Computed values

In the lab, unstrained ZnAg2SiO4 (Pc) shows a volume of 12.98 Å³/atom (diffraction). DFT (PBEsol) gives ZnAg2SiO4 (Pc) (ε_biax = +1.5% in the (010) plane) a volume of 12.9 Å³ per atom.
MACE-MPA-0 (machine-learned potential) gives AlLaOSe2 (P4/nmm) (remark: without LO-TO splitting) a highest-frequency Γ mode without LO–TO splitting of 479 1/cm.